First-principles data

formula; symmetry; system; method; remark; result; expt.
RbGaH₄; #216; fixed CsGaH₄ cell; DFT-r2SCAN; -; static dielectric constant κ 8; -
Mg₂PbO₄; #227; -; SevenNet-0 (machine-learned potential); -; bulk elastic modulus 110 GPa; -
LiLuPdSn; #216; -; DFT-PBEsol; -; formation energy per atom -0.8 eV/atom; -
NbCuNi₆; #65; -; DFT-r2SCAN; -; DOS near E_F (about ±0.2 eV) 1.042 states/eV per atom; -
ordered AuSeBr₀.₇₅Cl₀.₂₅; #1; -; rVV10; -; CBM effective mass 0.23 m_e; -
Ba3GeO; Imma; -; HISS+SOC; -; "calculated minimum direct energy gap 0.354 eV; hole conductivity effective mass (directional harmonic mean) 0.162 m_e"; Ba3GeO (Pnma): optical gap 0.58 eV (at an unstated temperature, by diffuse reflectance, on a polycrystal)
In₂AgSn₂; #164; -; DFT-r2SCAN; -; "DOS near E_F (about ±0.2 eV) 0.344 states/eV per atom; polarization-averaged intraband plasma energy 6.625 eV; ħω_p,ab 6.340 eV; free-carrier plasma energy in the c direction 7.159 eV; orientation-averaged ρλ product 13.52 10⁻¹⁶ Ω m²; in-plane ρλ product 15.15 10⁻¹⁶ Ω m²"; -
AgSnBi; #216; -; DFT-PBEsol; -; volume 27 Å3/atom; -
Fe8Co2GaSn; I4/mmm; -; PBEsol+SOC; -; "DOS near E_F (about ±0.4 eV) 0.903 states/eV per atom; largest local magnetic moment (spin contribution) 2.647 Bohr magnetons; maximum magnitude of the site-projected orbital moment 0.086 Bohr magnetons"; -
Ca₂NiP; #38; -; SevenNet-0 (machine-learned potential); -; "Hill shear modulus 23.64 GPa; Young's modulus (Voigt–Reuss–Hill average) 61.79 GPa; ν_H 0.307; polycrystalline longitudinal sound velocity 5.088 km/s; polycrystalline shear wave velocity 2.686 km/s; Debye characteristic temperature from elastic data 321.4 K"; -
ordered Hg₀.₈Zn₀.₂Se₀.₈Te₀.₂; #44; -; optPBE-vdW; -; formation energy per atom -0.2 eV/atom; -
ScInN2; Pmmn; -; PET-OMAD-S (machine-learned potential); -; bulk elastic modulus 177 GPa; -
PbSi5; C2/m; -; DFT-PBEsol; -; "Hill shear modulus 44.01 GPa; Young's modulus (Voigt–Reuss–Hill average) 110.4 GPa; ν_H 0.254; polycrystalline longitudinal sound velocity 5.614 km/s; polycrystalline shear wave velocity 3.223 km/s; Debye characteristic temperature from elastic data 376.4 K"; -
CdMg3Se4; R-3m; -; DFT-PBEsol; -; volume 21 Å3/atom; -
8H-ZnS; P63mc; at 12 GPa; DD-RSH-CAM; -; calculated electronic band gap 4.7 eV; ZnS (8H, P63mc) at ambient pressure: band gap 3.83 eV
RuAsP; #31; under biaxial strain of +1% in the (001) plane; revPBE0; -; calculated electronic band gap 1.7 eV; unstrained RuAsP (phase not stated): optical gap 0.8 eV (298 K, approximate, sintered powder, diffuse reflectance)
FrAu₂CuSe₂; #12; fixed FrAu₂CuS₂ cell; DFT-r2SCAN; without LO-TO splitting; top zone-centre optical mode 309 1/cm; -
CdBr₂; #156; -; PET-OMAD-S+D3(BJ) (machine-learned potential); -; min. optical phonon freq. at Γ (imag. as negative) 19.92 1/cm; -
HfTiS4; P2/m; -; rVV10; -; formation energy per atom -1.5 eV/atom; -
Au₂Sb; #225; -; r²SCAN+D3(BJ)-ATM; -; volume 23 Å3/atom; -
TaAgGe₂; #129; -; DFT-HSE06; -; calculated electronic band gap 0.0 eV; -
alpha-Sr2VO4; I4/mmm; -; DFT-PBEsol; -; formation energy per atom -2.9 eV/atom; -
In₂Ga₂NAs₃; #8; -; DFT-PBEsol; -; min. optical phonon freq. at Γ (imag. as negative) 39.01 1/cm; -
Ca₂InSbO₆; #12; -; AFQMC; -; cohesive energy of the solid 4.960 eV/atom; -